Mg1 O4 Zn3 in P3m1, no. 156, Ag_Zn defect (site 4 of 6), 16.7% Ag by r2SCAN → calculated widest gap near the Fermi level 0.494 eV, calculated gap between filled and empty levels 0.000 eV [expt.: Mg1 O4 Zn3 (alloy, P63mc): band gap 3.83 eV (film, optical absorption)]
In1 N5 Sc4 in C2/m, no. 12, neutral Oᵢ defect, 30-atom cell by HSE03 → calculated widest gap near the Fermi level 1.929 eV, calculated gap between filled and empty levels 1.929 eV
Mg5 O6 Zn1 in P2/m, no. 10, Cu_Zn defect, 1 in 4 by revPBE+D3(BJ) (remark: doubtful) → calculated widest gap near the Fermi level 1.974 eV
Ga4 S1 Se3 in P3m1, no. 156, under +2% of biaxial strain in the (0001) plane by LDA → calculated widest gap near the Fermi level 0.274 eV, calculated gap between filled and empty levels 0.274 eV
reidite (ZrSiO4) in I41/a, neutral O vacancy, 24-atom cell by LAK → calculated widest gap near the Fermi level 2.660 eV, calculated gap between filled and empty levels 2.660 eV [expt.: undoped ZrSiO4 (body-centred tetragonal, I41/amd): band gap 6.5 eV (approximate)]
Nb1 O5 Sb1 in Cc, no. 9 by optB88-vdW → calculated widest gap near the Fermi level 2.043 eV, calculated gap between filled and empty levels 2.043 eV
KI in Fm-3m by PBE0 → calculated widest gap near the Fermi level 5.802 eV, calculated gap between filled and empty levels 5.802 eV [expt.: band gap 6.3 eV (direct)]
In1 O4 Sc1 Zn1 in R3m, no. 160, neutral Znᵢ defect, 28-atom cell by PBEsol → calculated widest gap near the Fermi level 1.388 eV, calculated gap between filled and empty levels 0.025 eV